Calculated properties

According to rVV10, BiAs<sub>7</sub>S<sub>12</sub> (Pm, no. 6) (+1.6% (010) biaxial strain) has an energy difference ΔE with respect to the unstrained lattice of 1.569 meV atom⁻¹ and a mean in-plane stress σ<sub>∥</sub> (positive = tensile) of 0.646 GPa.
At the PBEsol level, Co<sub>5</sub>Al<sub>7</sub> (Amm2, no. 38) (sheared by +4.5% between the [100] and [010] axes) shows a density of states within about 0.4 eV of the Fermi energy of 0.824 states/eV per atom, a spin polarization P close to the Fermi level of -10.35 %, a maximum atom-resolved spin moment of 0.292 μ_B, an energy difference ΔE with respect to the unstrained lattice of 8.563 meV atom⁻¹ and a shearing stress of 4.872 GPa.
In experiments on GaAs (F-43m), the volume is 22.59 Å³/atom (diffraction). According to bond-order (force field), SC16 gallium arsenide has a volume of 20.7 A^3/atom.
According to TASK, Cd<sub>7</sub>BeS<sub>6</sub>Se<sub>2</sub> (P3m1, no. 156) has an electron band mass of 0.23 m_0.
At the DD-RSH-CAM level, ZrP<sub>2</sub>O<sub>6</sub>F<sub>2</sub> (P-3m1, no. 164) shows a calculated minimum direct band gap of 8.634 eV.
At the PBEsol level, LaPdGeN (P4/nmm, no. 129) shows a volume of 17.1 A^3/atom.
At the HSE06 level, MnPd<sub>2</sub>PtNi<sub>4</sub> (P4/mmm, no. 123) shows a v<sub>t</sub> (polycrystal) of 2.498 km s⁻¹ and a Debye characteristic temperature from elastic data of 348.1 K.
At the SevenNet-l3i5 (machine-learned potential) level, Ta<sub>8</sub>Nb<sub>3</sub> (C2/m, no. 12) (remark: without LO-TO splitting) shows a highest optical phonon frequency at Γ of 174 cm^-1.
At the r2SCAN level, ordered Si<sub>2.5</sub>Ge<sub>0.5</sub>C<sub>2</sub> (Imm2, no. 44) shows a volume of 11.9 A^3/atom.
According to vdW-DF2, strontium metaniobate (P-31m, no. 162) (remark: doubtful) has an electron band mass of 4.97 m_0.
According to PBEsol, FeCSi (C2/m, no. 12) (ferromagnetic configuration) has a formation enthalpy of 0.17 eV/atom.
Measurements on MoSe2 (phase not stated) find a hole mass of 0.67 m_e (monolayer, spin-resolved, lighter of two spin-split valence bands). At the r²SCAN+D3(BJ) level, MoSe2 (P-6m2) (at 1 GPa) shows a directionally averaged hole effective mass (harmonic mean) of 0.965 m_0.
At the PBEsol level, Rh<sub>3</sub>Ni (R-3m, no. 166) (with the lattice vectors of Co<sub>3</sub>Ni) shows a density of states within about 0.2 eV of the Fermi energy of 1.226 states/eV per atom, a mean carrier speed at the Fermi energy of 4.370 10⁵ m/s, a spin polarization P close to the Fermi level of -3.63 % and a maximum atom-resolved spin moment of 0.138 μ_B.
At the HSE06 level, Mg2HfZrN4 (P2/m) shows a minimum first-shell distance around Zr of 2.208 Å and a longest Zr bond length in the first coordination shell of 2.211 Å.
At the PBEsol level, Ag<sub>2</sub>Sb<sub>2</sub>MnTe<sub>6</sub> (C2/m, no. 12) shows a magnetization M of 0.31 μ_B/atom.
At the PET-OMat-S (machine-learned potential) level, PdNi<sub>2</sub>Al (P4/mmm, no. 123) (remark: without LO-TO splitting) shows a highest optical phonon frequency at Γ of 303 cm^-1.
According to SG4, Hf<sub>2</sub>FeIn (P4/mmm, no. 123) (remark: without LO-TO splitting) has a highest optical phonon frequency at Γ of 198 cm^-1.
According to PET-OMat-S (machine-learned potential), Co<sub>3</sub>Cu<sub>3</sub>Sn<sub>2</sub> (Pmmm, no. 47) has a B<sub>0</sub> of 130 GPa.
At the r2SCAN level, AgSnTlS<sub>3</sub> (Cmcm, no. 63) (+0.8% (001) biaxial strain) shows a calculated minimum direct band gap of 0.648 eV.
According to LDA, Co<sub>2</sub>Pt (C2/m, no. 12) (90° spin spiral) has a maximum atom-resolved spin moment of 1.375 μ_B and an energy relative to the state initialized with parallel spins of 213.8 meV per Co atom.
According to PBEsol, AgRhGeS<sub>4</sub> (Imma, no. 74) has a volume of 18.3 A^3/atom.
At the MACE-MPA-0 (machine-learned potential) level, Zn2La3YO8 (Amm2) shows a wavenumber of the lowest-lying optical phonon at the Brillouin zone centre (negative if imaginary) of -188.5 cm^-1.
According to optPBE-vdW, Hg2CdSTe2 (I-4m2) has an arithmetic mean of the Voigt and Reuss shear moduli of 10.22 GPa, an isotropic Young's modulus in the Voigt–Reuss–Hill (VRH) scheme of 28.10 GPa, an elastic tensor component C<sub>11</sub> of 58.03 GPa, an elastic tensor component C<sub>12</sub> of 23.01 GPa, an elastic tensor component C<sub>13</sub> of 33.05 GPa and an elastic tensor component C<sub>33</sub> of 44.62 GPa.
At the PET-OMat-S (machine-learned potential) level, PdNi<sub>3</sub>Ge<sub>2</sub> (P4mm, no. 99) (remark: without LO-TO splitting) shows a highest optical phonon frequency at Γ of 296 cm^-1.
At the HSE06 level, lanthanum disilicate (C2/m, no. 12) (at 10 GPa) shows a calculated band gap E<sub>g</sub> of 6.33 eV.
According to PET-MAD-S 1.6+D3(BJ) (machine-learned potential), ZnN<sub>6</sub> (C2, no. 5) (-3% equibiaxial strain in (001), other strain components zero) has an energy difference ΔE with respect to the unstrained lattice of 4.554 meV atom⁻¹ and a mean in-plane stress σ<sub>∥</sub> (positive = tensile) of -1.889 GPa.
According to MACE-MPA-0 (machine-learned potential), NbV<sub>3</sub>Mo<sub>2</sub>Si<sub>2</sub> (Pmm2, no. 25) (ε = +1.5% along [010], all other strain components zero) has an energy difference ΔE with respect to the unstrained lattice of 3.865 meV atom⁻¹ and a uniaxial stress σ (positive in tension) of 5.614 GPa.
At the r2SCAN level, WRe<sub>4</sub>Al (F-43m, no. 216) shows a Voigt-Reuss-Hill Poisson ratio ν<sub>VRH</sub> of 0.403, a longitudinal sound velocity v<sub>l</sub> (polycrystalline) of 4.742 km s⁻¹, a v<sub>t</sub> (polycrystal) of 1.913 km s⁻¹ and a Debye characteristic temperature from elastic data of 257.4 K.
According to rev-vdW-DF2, titanium diselenide (P6<sub>3</sub>mc, no. 186) (+0.8% (0001) biaxial strain) has an energy difference ΔE with respect to the unstrained lattice of 0.770 meV atom⁻¹ and a mean in-plane stress σ<sub>∥</sub> (positive = tensile) of 0.899 GPa.
At the r2SCAN level, WCrSi3C5 (P3m1) (on the lattice of WTiSi3C5) shows a density of states within about 0.2 eV of the Fermi energy of 0.232 states/eV per atom, a spin polarization P close to the Fermi level of -2.32 % and a maximum atom-resolved spin moment of 2.325 μ_B.
According to HSE06+D3(BJ), Y<sub>2</sub>SSe<sub>2</sub> (R3m, no. 160) (with the lattice vectors of Bi<sub>2</sub>SSe<sub>2</sub>) has a calculated minimum direct band gap of 3.380 eV.
According to HSE06, Sr2MnN2O8 (C2/m) (remark: doubtful: two programs disagree under PBEsol) has a magnetization M of 0.38 μ_B/atom.